According to MACE-MPA-0 (machine-learned potential), CuCoGeSi (Pm) (uniaxial strain ε = -0.8% along [010]) has a volume per atom of 13.2 Å3/atom.
According to PBE, andalusite (Al2SiO5) (under biaxial strain of -0.75% in the (001) plane) has a harmonic mean of the directional hole effective masses of 3.209 m_e, an E(ε) − E(0) of 1.191 meV/atom and an average of the two in-plane principal stresses (tension taken as positive) of -2.000 GPa.
At the r²SCAN+rVV10 level, Fe2EuPAs (I4mm) (uniaxial strain ε = -1.6% along [100]) shows a largest single-site spin moment (m_max) of 6.440 μ_B.
At the PET-OMat-S (machine-learned potential) level, Zn2CdS2Te (P3m1) shows a c44 of 17.07 GPa.
According to PBE, Mg2CaSb2 (P-3m1) (uniaxial strain ε = +1.2% along [1-100]) (remark: without LO-TO splitting) has a maximum zone-center phonon frequency (no LO-TO splitting) of 239 cm^-1.
According to PET-MAD-S 1.6 (machine-learned potential), AlGaAg2Te4 (I-4) has a lowest zone-center optical phonon frequency (negative if imaginary) of 34.66 cm^-1.
According to LDA, Al4P3As (Amm2) (uniaxially strained by +2.4% along [010], zero transverse strain) (remark: doubtful) has a conduction-band effective mass of 0.31 m_e.
At the HSE03 level, zinc-blende SiGe (F-43m) shows a calculated direct band gap of 2.394 eV.
At the HSE06@PBE level, B4N3P (R-3m) (applied [1-100]–[11-20] shear of +4.5%) shows a calculated energy band gap of 3.42 eV.
At the MACE-MPA-0 (machine-learned potential) level, Sn2Si3Ge5 (I-4m2) (+3% biaxial strain in the (100) plane) shows an E(ε) − E(0) of 14.49 meV/atom and an average of the two in-plane principal stresses (tension taken as positive) of 3.027 GPa.
According to PBEsol, TaVO4 (I4_1md) (under biaxial strain of -1% in the (001) plane) has a (001) out-of-plane strain of 0.873 %.
At the PBE+D3(BJ) level, BiTe (P-3m1) (+2.4% biaxial strain in the (0001) plane) shows a (0001) out-of-plane strain of -2.668 %.
According to LDA, Mg2Sc2AlGaO8 (Pm) (-0.8% uniaxial strain along [100]) (remark: doubtful: the differences between the cells may be largely numerical noise or rounding) has a conduction-band effective mass of 0.46 m_e.
At the optB88-vdW level, MgCdTe2 (P3m1) (remark: doubtful: it includes the strain energy of another functional's geometry) shows a ΔHf of -0.70 eV per atom.
In experiments on InN (Fm-3m), the bulk modulus is 170 GPa. According to GFN1-xTB (tight binding), rock-salt InN (Fm-3m) has a bulk modulus B0 of 125 GPa.
At the optB88-vdW level, WMo3S6Se2 (P-6m2) (+1.5% uniaxial strain along [11-20]) shows a calculated direct band gap of 0.719 eV.
In the lab, GaAs (F-43m) shows a band gap of 1.43 eV (zincblende). According to PBE, zinc-blende GaAs (F-43m) (remark: doubtful: the gap is so narrow that the bands may be crossed or inverted) has a calculated energy band gap of 0.14 eV.
According to PET-OMAD-S (machine-learned potential), Cs2GeBrI5 (I4mm) has a bulk modulus B0 of 11 GPa.
At the PBEsol level, Ni3PtFe4 (P4/mmm) shows a length of lattice vector a of 3.568 angstrom, a lattice parameter c of 7.198 angstrom, a theoretical density of 10.77 g cm⁻³, a mean NN distance of 2.493 angstrom, a distance from nickel to the closest atom in its first coordination shell of 2.483 angstrom and a longest Ni bond length in the first coordination shell of 2.586 angstrom.
At the PET-OMAD-S+D3(BJ) (machine-learned potential) level, InAgPCl (P3m1) shows a c44 of 12.49 GPa.
According to PBEsol, AgRb5Te3 (P-62m) has a conduction-band effective mass of 0.24 m_e.
When unstrained LaN (Fm-3m) is measured, the volume is 18.30 Å³/atom (diffraction). At the PBEsol level, rock-salt LaN (Fm-3m) (uniaxial strain ε = +2.4% along [001]) shows a volume per atom of 18.3 Å3/atom.
At the B3PW91 level, SnSi3CGe3 (Cm) (under biaxial strain of -1.5% in the (001) plane) shows a calculated energy band gap of 0.95 eV.
At the PBE level, AlNiLi2O4 (C2/m) (under biaxial strain of +3% in the (001) plane) shows a magnetic moment of 0.12 Bohr magnetons per atom.
At the AM05 level, MgCaAsBr (Pmm2) shows a calculated energy band gap of 1.04 eV.
According to BLYP, α-Cs3Sb2Cl9 (P321) (under biaxial strain of -1.5% in the (11-20) plane) has a harmonic mean of the directional hole effective masses of 0.958 m_e.
According to r2SCAN, AlGaSc3N5 (I4mm) (+1.5% biaxial strain parallel to (001), zero out-of-plane strain) has a conduction-band effective mass of 0.30 m_e.
In experiments on Ag3AsSe3 (R3c), the formation enthalpy is -101.8 kJ/mol (powder, 298 K, EMF with solid electrolyte). According to PBE, Ag3AsSe3 (R3c) has a ΔHf of -0.09 eV per atom.
At the HSE06@PBE level, cubic CdKF3 (Pm-3m) shows a calculated direct band gap of 6.699 eV.
At the PBEsol level, AlMg (R-3m) (uniaxial strain ε = -2% along [1-100]) shows a lattice parameter c of 14.45 angstrom, a theoretical density of 2.247 g cm⁻³, a mean NN distance of 2.960 angstrom, a distance from magnesium to the closest atom in its first coordination shell of 2.960 angstrom, a longest Mg bond length in the first coordination shell of 3.056 angstrom and an avg. transverse strain εT of 0.502 %.
At the PET-MAD-S 1.6 (machine-learned potential) level, Zr3HfO8 (P-4m2) (uniaxial strain ε = -1% along [001]) shows an E(ε) − E(0) of 1.029 meV/atom and an axial stress under uniaxial loading (tensile positive) of -2.990 GPa.
According to SCAN, Al4NbMo (P2) has a calculated energy band gap of 0.00 eV.